Calculated properties

PBEsol gives Pb$_3$Ge$_2$Te$_5$ (R-3m) a calculated bandgap energy of 0.5 eV.
PBE predicts that a nanosheet of cadmium(II) iodide has a valence band maximum below the vacuum level of 6.4 eV.
PBE+D3 gives Bi$_2$Se (P-3m1) (+1.2% uniaxial strain along [11-20]) a uniaxial stress (tension positive) of 0.424 GPa.
PBE gives Ta$_2$Nb$_2$MoRuN$_6$ (P-6) a calculated bandgap energy of 0.0 eV.
mBJ predicts that HgCd$_2$SeTe$_2$ (P3m1) has a hole effective mass (harmonic mean over directions) of 0.210 mₑ.
PBEsol predicts that ordered Sn$_{0.5}$Ge$_{0.5}$O$_2$ (Cmmm) (-1% biaxial strain in the (001) plane) (remark: doubtful) has a relative permittivity ε$_r$ (electronic contribution, averaged over directions) of 4.593.
PBEsol gives AuCu$_5$Sn$_4$Bi$_2$ (Cm) (-1.5% biaxial strain in the (001) plane) a DOS within ~0.4 eV of E$_F$ of 0.372 states/eV per atom and an average in-plane normal stress (+ tensile, − compressive) of -2.396 GPa.
SCAN gives PbFBr (P4/nmm) a hole effective mass (harmonic mean over directions) of 1.281 mₑ.
When Nb (Im-3m) is measured, the volume is 17.98 Å³/atom (diffraction). r2SCAN gives niobium metal a volume per atom of 18 A^3/atom.
LDA gives lanthanum scandium oxide (P3m1) a m$_e$* of 0.95 mₑ.
PET-OMat-S (machine-learned potential) gives Re$_3$Mn$_3$Pt$_2$ (Amm2) an arithmetic mean of the Voigt and Reuss shear moduli of 136.4 GPa and an aggregate Young's modulus Y (VRH) of 351.5 GPa.
PBEsol gives VNbO$_4$ (P2$_1$/c) a minimum nearest-neighbour distance for V of 1.971 Å.